First-principles data

CsRb2Cr3Se6 (space group Cm) | PET-OMat-S (machine-learned potential) | shear modulus (Hill average) 24.08 GPa | Young's modulus (Hill average) 60.58 GPa | highest zone-centre vibration of the computed cell 244.1 cm⁻¹ | energy of mixing from RbCrSe2 and CsCrSe2 in the R3m structure 3.029 meV/atom | Poisson's ratio (Hill average) 0.258 | longitudinal speed of sound in a polycrystal 3.845 km/s
CuZn2Al(1 0 0) slab (space group Pmmn), film thickness 6.4 Å | DFT-r2SCAN (remark: doubtful) | work function 4.57 eV
HfNi2Si2 (space group I4/mmm), Pt substituting for Ni, 1 in 10 | SCAN | density of states within about 0.4 eV of the Fermi level 0.520 states/eV per atom
MgHgZn2S4 (space group R3m) | DFT-PBEsol | mean electron effective mass 0.14 electron masses
KSb (space group P21/c) | SCAN | computed widest gap near the Fermi level 0.864 eV | computed gap between filled and empty levels 0.864 eV [expt.: band gap = 0.9 eV]
SrGaN (space group P4/nmm) | DFT-PBEsol | formation energy -0.68 eV per atom
AuCuSn2(10-10) slab (space group P-3m1), film thickness 7.3 Å | DFT-PBEsol | density of states within about 0.2 eV of the Fermi level 0.517 states/eV per atom
AgIn2SbTe2 (space group I-4m2) | DFT-r2SCAN | shear modulus (Hill average) 16.18 GPa | Young's modulus (Hill average) 43.03 GPa | elastic constant C11 69.11 GPa | elastic constant C12 22.59 GPa | elastic constant C13 34.94 GPa | elastic constant C33 55.44 GPa
CsLiSeO4 (space group F-43m), (110) surface, 14.4 Å film | TM | ionization potential 6.45 eV
α-Ga2O3, Nb substituting for Ga (Nb_Ga), substitution level 1/16 | DFT-r2SCAN | net spin moment of the cell 1.926 μB
IrPTe, (100)-oriented slab, ~10 Å thick, indexed on the ordered crystal's axes | optB86b-vdW | computed band gap 0.00 eV
Sr3RhN3(0001) slab (space group P63/m), film thickness 13.1 Å | DFT-r2SCAN | computed band gap 0.00 eV
YAl (space group Pm-3m) | vdW-DF-cx | density of states within about 0.4 eV of the Fermi level 0.429 states/eV per atom
alpha-Ti3C2Si | vdW-DF3-opt2 | density of states within about 0.4 eV of the Fermi level 0.309 states/eV per atom
VSnSe4 (space group C2/m), sheet, 2 layers | DFT-r2SCAN | density of states within about 0.2 eV of the Fermi level 0.344 states/eV per atom | spin polarisation near the Fermi level 71.30 % | largest spin moment on one atom 1.373 μB
Nb5Te4(1 0 1) slab (space group I4/m), film thickness 10.3 Å | PET-OMat-S (machine-learned potential) | surface energy 1.05 J/m²
ZrGaSe(1 0 0) slab (space group P4/nmm), film thickness 3.7 Å | DFT-HSE06 (remark: doubtful: it includes the strain energy of another functional's geometry) | surface energy 0.82 J/m²
ScRh3B4 (space group P63/m), neutral vacancy on the Sc sublattice (V_Sc), simulation box of 32 atoms | DFT-HSE06 | density of states within about 0.4 eV of the Fermi level 0.204 states/eV per atom
Sn3Ge9Si2 (space group P1) | BEEF-vdW | computed gap between filled and empty levels 0.000 eV
Rb2TiBr4I2 (space group C2/m), (110) surface, 12.4 Å film | DFT-HSE06 | computed smallest direct gap 2.425 eV
RuB2 (space group Pmmn), Nb substituting for Ru, 1 in 8 | DFT-PBEsol | density of states within about 0.4 eV of the Fermi level 0.210 states/eV per atom
BaNi3Ge2 (space group P63/mmc), neutral Ni vacancy (12-fold site), 36-atom cell | DFT-HSE06 | density of states within about 0.4 eV of the Fermi level 0.424 states/eV per atom
Ti3Ru2Fe (space group P4/mmm), Mn substituting for Ru (Mn_Ru), x_Mn = 12.5% | DFT-r2SCAN | lattice constant a 3.025 Å | lattice constant c 9.056 Å | mean distance from the doped site to its 8 nearest neighbours 2.603 Å | change in volume per atom -0.842 %
TaNbW2Co12 (space group P3m1), neutral Ta-on-Co antisite (Ta_Co) (next to 8 Co, 1 Nb and 3 W), simulation box of 48 atoms | r2SCAN+rVV10 | density of states within about 0.4 eV of the Fermi level 0.649 states/eV per atom | spin polarisation near the Fermi level -14.34 % | net spin moment of the cell 17.3 μB | largest spin moment on one atom 0.901 μB
SnSb2Te4 (space group R-3m), Mo substituting for Sn, 1 in 4 | r2SCAN+rVV10 | lattice constant a 4.343 Å | lattice constant c 41.23 Å | mean distance from the doped site to its 6 nearest neighbours 2.864 Å | change in volume per atom -1.537 %
La14YAl (space group P4/mmm), neutral vacancy on the La sublattice (V_La) (site 2 of 5), 32-atom host supercell, chemical potentials taken from the elemental phases | DFT-r2SCAN | formation energy 1.58 eV
ordered Mg0.25Zn0.75O (space group P21/m), F substituting for O (F_O) (next to 3 Mg and 3 Zn), substitution level 1/16 | AK13 | computed widest gap near the Fermi level 2.178 eV | computed gap between filled and empty levels 0.000 eV [expt.: Mg0.25Zn0.75O (alloy, P63mc): band gap = 3.83 eV (film, optical absorption)]
Pt2Fe3Si2 (space group C2/m) | DFT-r2SCAN | bulk modulus 177 GPa
FePd5Au2 (space group I4/mmm), Os substituting for Fe (Os_Fe), substitution level 1/4 | TM | density of states within about 0.4 eV of the Fermi level 1.022 states/eV per atom | spin polarisation near the Fermi level -6.91 % | net spin moment of the cell 2.312 μB | largest spin moment on one atom 3.365 μB
delafossite CuScO<sub>2</sub> (space group R-3m, rhombohedral), Cu-site B, 1 in 13 | DFT-PBEsol | computed widest gap near the Fermi level 2.243 eV | computed gap between filled and empty levels 0.000 eV [expt.: undoped CuScO2 (3-layer polytype, R-3m): optical gap = 3.88 eV (powder, UV-vis absorption spectra)]
NiCu2Al2 (space group R3m), neutral Al-on-Cu antisite (Al_Cu) (next to 3 Al, 6 Cu and 3 Ni), 35-atom host supercell, chemical potentials taken from the elemental phases | DFT-r2SCAN | formation energy -0.85 eV
Sc6Ru5Ag (space group Immm), (001) surface, 20.2 Å film | DFT-PBEsol | work function 4.09 eV